First-principles data

According to GGA-PBEsol, antiperovskite Mn4N [Pm-3m] has a mean atomic volume of 10.0 A^3/atom. Measurements on it find a volume of 11.57 Å³/atom (diffraction).
According to PET-MAD-S 1.6 (machine-learned potential), TlGaTe2 [I4/mcm, No. 140] has a second-order elastic constant C44 of 11.61 GPa, a ν_VRH of 0.277, a polycrystalline longitudinal sound velocity of 2.405 km/s, a transverse acoustic velocity v_T in polycrystalline form of 1.336 km/s and a θ_D from elastic constants of 140.0 K. Measurements on it find a Debye temperature of 155 K (TlSe type).
According to SevenNet-l3i5 (machine-learned potential), ScHfAu4Si2 [Amm2, No. 38] (-0.8% equibiaxial strain in (001)) has a strain energy of 1.049 meV atom⁻¹ and a direction-averaged in-plane stress σ_ip (positive for tension) of -1.181 GPa.
At the PBEsol+DMFT level, Cr3Ga [Pm-3n] shows a maximum PM-phase persistent d-shell moment of 0.194 μB, a max. instantaneous d moment of 1.987 μB and a quasiparticle mass enhancement of 1.294.
At the r²SCAN level, Zr2Nb2Si3 [C2/m, No. 12] shows an enthalpy of formation of -0.51 eV/atom.
At the HSE level, IrCo6Ni5 [Cmmm, No. 65] (uniaxial strain ε = +1.5% along [001]) shows a net magnetic moment μ of 1.37 μ_B/atom.
According to HISS, HfMnAu6 [C2/m, No. 12] has a net magnetic moment μ of 0.59 μ_B/atom.
At the BEEF-vdW level, Ba2CoOsO6 [Fm-3m, No. 225] (remark: not the ground state) shows an enthalpy of formation of -1.85 eV/atom.
According to PET-OMat-S (machine-learned potential), Nb10Mo [C2/m, No. 12] (remark: without LO-TO splitting) has an ω_max(Γ) of 210 1/cm.
At the Stillinger-Weber (force field) level, Hg3ZnTe4 [Amm2] shows a mean atomic volume of 32.3 A^3/atom.
At the PET-OMat-S (machine-learned potential) level, Lu3O [P63/mcm, No. 193] (-1.6% equibiaxial strain in (10-10)) shows a mean atomic volume of 21.3 A^3/atom.
At the r2SCAN+rVV10 level, C7H4Br2S [P21/m, No. 11] shows an enthalpy of formation of 0.09 eV/atom.
At the GGA-PBEsol level, Co3Ga [Pm-3m, No. 221] (+1% equibiaxial strain in (001)) shows a mean atomic volume of 11.1 A^3/atom.
According to r2SCAN+rVV10, Y2AsP [P4/mmm, No. 123] has an average DOS within approximately ±0.2 eV of the Fermi level of 0.066 states/eV per atom.
According to GFN1-xTB (tight binding), HfTi3C2N2 [Pmmm] has a mean atomic volume of 10.0 A^3/atom.
At the HSE12s level, Ti3Si2O [C2/m] shows a mean atomic volume of 13.6 A^3/atom.
At the GGA-PBEsol level, Ga2AlN3 [Cm, No. 8] shows a reciprocal of the direction-averaged inverse hole effective mass of 0.519 m_e.
According to GGA-PBEsol, CsMoTeO6 [P312, No. 149] has a mean atomic volume of 18.0 A^3/atom.
According to HSE06+D3, C6H12N2O4 [P-1] (at 2 GPa) has a mean atomic volume of 7.5 A^3/atom. In the lab, C6H12N2O4 (P-1) at ambient pressure shows a volume of 8.17 Å³/atom (120 K, diffraction).
At the BLYP level, Pt4Ru5 [I4/mmm] (remark: doubtful: the k-mesh, or the interpolation on it, may be too coarse) shows an average DOS within approximately ±0.2 eV of the Fermi level of 1.196 states/eV per atom.
At the r²SCAN level, BaAs3 [C2/m, No. 12] (+2% uniaxial deformation along [001], cell otherwise fixed) shows an average DOS within approximately ±0.2 eV of the Fermi level of 0.057 states/eV per atom, a strain energy of 1.922 meV atom⁻¹ and a uniaxial stress (tension positive) of 1.150 GPa.
According to TM, TaCo4Au [F-43m] (remark: doubtful) has a mean atomic volume of 12.4 A^3/atom.
At the OFR2 level, TaMo2Se6 [Cm, No. 8] shows an average DOS within approximately ±0.2 eV of the Fermi level of 0.387 states/eV per atom.
According to mTASK, Gd3Al5O12 [Ia-3d, No. 230] (constrained to the Gd3Ga5O12 lattice) has a net magnetic moment μ of 1.05 μ_B/atom.